Calculated properties

We ran PBEsol on CsCl-type SrCd (remark: without LO-TO splitting) and found that its top zone-centre optical mode is 106 cm-1.

We ran PBE+U on Mg4Ni6SbO12 [P1, triclinic] and found that its lattice parameter along the a axis is 7.764 Å, its cell parameter along the b axis is 7.781 Å and its unit-cell edge length c is 7.872 Å.

When Rb4ZnHgCl8 [Pm, monoclinic] (fixed Cs4ZnHgCl8 cell) is calculated with HSE06@PBE, the calculated VBM–CBM gap is 4.44 eV.

In experiments on ScN (Fm-3m), the static permittivity is 29.5 (film, spectroscopic ellipsometry). When scandium nitride [P63mc, hexagonal] (fixed InN cell) is calculated with PBEsol, the ε(0) is 14.7.

Measurements on BaMnO3 (P63cm) find an ordered moment of 1.31 μB (for Mn, at 1.7 K, by neutron diffraction, on a powder). We ran PBEsol on 4H-barium manganite [P63/mmc, hexagonal] (+3% equibiaxial strain in (11-20)) (remark: not the ground state) and found that its harmonic average of the effective mass of holes over crystal directions is 1.806 mₑ, its highest spin magnetic moment among all atomic sites is 2.426 μ_B, its E_strain is 18.77 meV/atom and its mean in-plane stress σ∥ (positive = tensile) is 7.738 GPa.

When zinc-blende SnGe (-1.5% equibiaxial strain in (110)) is calculated with PBE, the density is 5.388 g/cc, the average nearest-neighbour interatomic distance is 2.669 Å, the smallest first-neighbour distance of germanium is 2.669 Å, the distance from germanium to the furthest atom in its first coordination sphere is 2.683 Å and the (110) out-of-plane strain is 0.969 %.

Experimentally, Ni (fcc, Fm-3m) has a saturation moment per atom of 0.61 μB (0 K). We ran PBE on hexagonal close-packed nickel (antiferromagnetic order between adjacent (0001) planes) and found that its total magnetic moment per atom is 0.00 μB/atom.

When SiSn [I-4m2] (at 2 GPa) is calculated with GFN1-xTB (tight binding), the volume per atom is 18.6 A^3/atom.

When NbCoSn [F-43m] (+1.5% biaxial strain in the (001) plane, other dimensions held) is calculated with PBE, the calculated Eg (direct) is 1.241 eV.

When a 2D sheet of tin monoxide (uniaxial strain εxx = -1%, x ∥ shortest lattice vector) is calculated with PBEsol, the EA is 2.52 eV.

When Ga2AlAs3 [P-4m2, tetragonal] (+3% equibiaxial strain in (110)) is calculated with r²SCAN0, the calculated Eg (direct) is 2.165 eV.

We ran vdW-DF-C09 on Cd2AgIn [F-43m, cubic] (remark: without LO-TO splitting) and found that its top zone-centre optical mode is 130 cm-1.